* monoclinic ordered Hf₀.₅Zr₀.₅SnS₄ (space group Pm), sheet, 1L nanosheet: MS2 (remark: doubtful: it includes the strain energy of another functional's geometry) formation enthalpy -1.1 eV/atom
* tetragonal IrPdGe (space group P4/nmm): PBEsol (remark: doubtful: it includes the strain energy of another functional's geometry) formation enthalpy -0.2 eV/atom
* trigonal SnSSe (space group P3̄m1): PBE+D3(BJ) formation enthalpy -0.4 eV/atom
* monoclinic La₂YScO₆ (space group Cm): r²SCAN formation enthalpy -3.7 eV/atom
* Cu4AgAl (space group Pm): LDA (remark: doubtful: it includes the strain energy of another functional's geometry) formation enthalpy 0.0 eV/atom
* monoclinic ordered CdTe₀.₃₇₅Se₀.₆₂₅ (space group Cm): r²SCAN (remark: doubtful: it includes the strain energy of another functional's geometry) formation enthalpy -0.7 eV/atom
* tetragonal Zr₂Ag (space group I4/mmm): r²SCAN formation enthalpy -0.1 eV/atom
* trigonal CdZn₂O₃ (space group P3m1): MACE-MPA-0 (machine-learned potential) formation enthalpy -1.4 eV/atom
* orthorhombic PbSnO₂ (space group Pmma): vdW-DF-cx (remark: doubtful: it includes the strain energy of another functional's geometry) formation enthalpy -1.3 eV/atom
* rhombohedral Hg₂AsI (space group R3m): PET-MAD-S 1.6 (machine-learned potential) (remark: doubtful: it includes the strain energy of another functional's geometry) formation enthalpy -0.2 eV/atom
* hexagonal TiNbAlC (space group P6̄m2): r²SCAN formation enthalpy -0.8 eV/atom
* orthorhombic ordered Hf₀.₅Zr₀.₅O₂ (space group P2₁2₁2₁): PBEsol formation enthalpy -3.6 eV/atom
* TiSnS4 (space group C2/m), sheet, 1 layer: rev-vdW-DF2 (remark: doubtful: it includes the strain energy of another functional's geometry) formation enthalpy -0.8 eV/atom
* monoclinic AlGa₂Nb₃N₈ (space group Pm): rev-vdW-DF2 formation enthalpy -0.8 eV/atom
* Rh2O3(II)-type indium sesquioxide: PBE formation enthalpy -1.5 eV/atom [measured: In2O3 (cubic, Ia-3): formation enthalpy = -925.79 kJ/mol (298.15 K)]
* GeSSe (space group P3m1), sheet, 1 layer: r2SCAN+D3(BJ) formation enthalpy -0.2 eV/atom
* monoclinic ordered MoVSe₁.₅Te₂.₅ (space group Pm), sheet, 1L nanosheet: RPBE (remark: doubtful: it includes the strain energy of another functional's geometry) formation enthalpy -0.3 eV/atom
* Bi2Sb2Se3TeS2 (space group Cm): SevenNet-l3i5+D3(BJ) (machine-learned potential) formation enthalpy -0.3 eV/atom
* monoclinic ordered W₀.₅Mo₀.₅SSe (space group Pm): MACE-MPA-0+D3(BJ) (machine-learned potential) formation enthalpy -0.8 eV/atom
* HfSnS4 (space group C2/m): LDA (remark: doubtful: it includes the strain energy of another functional's geometry) formation enthalpy -1.0 eV/atom
* orthorhombic Ru₁₁Pt (space group Pmm2): MACE-MPA-0 (machine-learned potential) formation enthalpy 0.0 eV/atom
* trigonal Ga₂AlPAs₂ (space group P3m1): r²SCAN (remark: doubtful: it includes the strain energy of another functional's geometry) formation enthalpy -0.5 eV/atom
* wurtzite-derived zinc silicon nitride: PBE (remark: doubtful: it includes the strain energy of another functional's geometry) formation enthalpy -0.8 eV/atom
* tetragonal ordered Al₀.₆₂₅In₀.₂₅Ga₀.₁₂₅As (space group I4̄m2): r2SCAN+D3(BJ)-ATM formation enthalpy -0.5 eV/atom
* wittichenite (Cu₃BiS₃): PBE formation enthalpy -0.2 eV/atom [measured: formation enthalpy = -210 kJ/mol (at 298 K, by electromotive force measurements)]
* trigonal ZrSeTe (space group P3̄m1), sheet, 1L nanosheet: LDA formation enthalpy -1.1 eV/atom
* monoclinic HfCl₄ (hafnium(IV) chloride) (space group P2/c): LDA (remark: doubtful: it includes the strain energy of another functional's geometry) formation enthalpy -2.0 eV/atom [measured: formation enthalpy = -237 kcal/mol (298 K)]
* ZrTi3O8 (space group Cmmm): r2SCAN+rVV10 formation enthalpy -3.4 eV/atom
* rhombohedral Al₂NP (space group R3m): rSCAN (remark: doubtful: it includes the strain energy of another functional's geometry) formation enthalpy -0.8 eV/atom
* trigonal MgSiN₂ (magnesium silicon nitride) (space group P3m1): SevenNet-0 (machine-learned potential) formation enthalpy -0.9 eV/atom
* orthorhombic Lu₂SO₂ (space group Ima2): PBEsol formation enthalpy -3.0 eV/atom
* hexagonal HfSi (hafnium monosilicide) (space group P6₃/mmc): PBEsol (remark: doubtful: it includes the strain energy of another functional's geometry) formation enthalpy -0.5 eV/atom [measured: HfSi (Pnma): formation enthalpy = -34 kcal/mol (298 K, listed as formation energy)]